First-principles data

Al6Cu2Rh (space group C2/m), uniaxial strain ε = +2% along [100] by DFT (PBE) → volume 16.7 Å³ per atom
MnIr (space group Pm-3m) by DFT (PBEsol) → volume 13.5 Å³ per atom [expt.: MnIr (P4/mmm): volume = 13.53 Å³/atom (diffraction)]
Mo3WSSe7, 2D sheet, in-plane εxx = εyy = -1% by DFT (r2SCAN) → hole mass (harmonic mean over directions) 0.566 m_e, energy relative to the unstrained cell 3.256 meV/atom, mean in-plane stress, positive in tension -1.578 N/m
diopside (MgCaSi2O6) by DFT (r2SCAN) → mean electron effective mass 0.45 electron masses
MgNaHBr2 (space group Pmmm), at 0.5 GPa by GW (G0W0@PBE) → theoretical smallest direct gap 6.048 eV
Nb2Si2CGe3 (space group Cmm2) by DFT (PBE) → density of states within about 0.4 eV of the Fermi level 0.439 states/eV per atom
BiNaSeTe (space group R3m) by DFT (PBEsol) → theoretical smallest direct gap 1.331 eV
FeCoPdAu (space group Pmmm) by SevenNet-0 (machine-learned potential) → bulk modulus 160 GPa
WHfO5 (space group Pmn21), uniaxial strain ε = -1.2% along [100] by DFT (PBE) → lattice constant a 3.814 Å, lattice constant b 3.949 Å, lattice constant c 13.43 Å, density 7.261 g/cm³, mean distance to the nearest neighbour 1.902 Å, shortest distance from W to its first shell of neighbours 1.779 Å
Cs2O (space group R-3m) by DFT (PBE) (remark: without LO-TO splitting) → highest zone-center phonon frequency 272 cm⁻¹
CuAgS (space group Cmcm), +1.5% (001) biaxial strain by DFT (PBEsol) (remark: doubtful: it relaxed to a cell whose proportions differ from the given one's by over 8%) → energy relative to the unstrained cell 3.555 meV/atom, mean in-plane stress, positive in tension 2.203 GPa
Sn2TiS6 (space group P-3m1), (0001)-plane biaxial strain: +1.6%, cell clamped out of plane by PBE+D3(BJ) → theoretical smallest direct gap 0.501 eV
CuGaI4 (space group P2/m), at 6 GPa by r2SCAN+D3(BJ) → longest distance from Cu to its first shell of neighbours 2.732 Å, change in volume -14.89 %
Sn4Pt4Co3 (space group P3m1) by DFT (LDA) (remark: doubtful: it includes the strain energy of another functional's geometry) → formation energy -0.19 eV per atom
AlGaO3 (space group Cm), +1.5% (001) biaxial strain by DFT (PBEsol) → mean electron effective mass 0.31 electron masses
MnFe2Al (space group I4/mmm), +1.5% biaxial strain in the (100) plane by DFT (PBEsol) → highest zone-centre vibration of the computed cell 399.3 cm⁻¹, largest spin moment on one atom 2.130 μB, energy relative to the unstrained cell 7.354 meV/atom, mean in-plane stress, positive in tension 6.922 GPa
Co7Mn (space group P4/mmm) by r2SCAN+rVV10 → net magnetic moment 2.03 μB per atom
NbAlPb2O6 (space group P4/mmm) by DFT (PBE) (remark: without LO-TO splitting) → highest zone-center phonon frequency 682 cm⁻¹
InScYN3 (space group P3m1) by hybrid DFT (HSE06) → theoretical band gap 2.26 eV
InSbNAs (space group P3m1) by r2SCAN+rVV10 (remark: doubtful: the gap is so narrow that the bands may be crossed or inverted) → theoretical smallest direct gap 0.333 eV
cubic ZrBaO3, uniaxial strain ε = +2.4% along [001] by GW (G0W0@LDA) → theoretical band gap 4.73 eV [expt.: unstrained ZrBaO3 (cubic perovskite, Pm-3m): band gap = 5.3 eV]
MgCdZn2S4 (space group P3m1), -0.75% uniaxial strain along [11-20] by r2SCAN+D3(BJ) → theoretical smallest direct gap 2.077 eV
TaZrGaO6 (space group P42nm), at 7.5 GPa by DFT (PBE) → theoretical smallest direct gap 2.515 eV
CsAu (space group Pm-3m), -0.75% uniaxial strain along [111] by DFT (r2SCAN) → mean electron effective mass 0.22 electron masses
Ga4PAsSb2 (space group Cm), (001)-plane biaxial strain: +1.6%, cell clamped out of plane by DFT (PBEsol) → energy relative to the unstrained cell 5.623 meV/atom, mean in-plane stress, positive in tension 2.166 GPa
CdRbSb (space group P4/nmm) by DFT (PBEsol) → bulk modulus 23 GPa
β-Si3N4 by WC → mean electron effective mass 0.49 electron masses [expt.: Si3N4 (amorphous): electron mass = 0.5 m_e (film, approximate value)]
WVS4 (space group P-6m2), +3% biaxial strain in the (10-10) plane by PBE+D3(BJ) → density of states within about 0.2 eV of the Fermi level 0.271 states/eV per atom, spin polarisation near the Fermi level -41.28 %, largest spin moment on one atom 0.668 μB, energy relative to the unstrained cell 12.17 meV/atom, mean in-plane stress, positive in tension 3.541 GPa
YSiGeNbO8 (space group I-4m2) by DFT (r2SCAN) → formation energy -2.89 eV per atom
Zr3HfSi2Ge2 (space group Pm) by DFT (PBE) → formation energy -0.83 eV per atom
Ge3Sb2Se3Te3 (space group C2/m) by DFT (PBE) → volume 28.2 Å³ per atom
Ta2LiAgS6 (space group Cmmm), at 3 GPa by rev-vdW-DF2 → density of states within about 0.2 eV of the Fermi level 0.216 states/eV per atom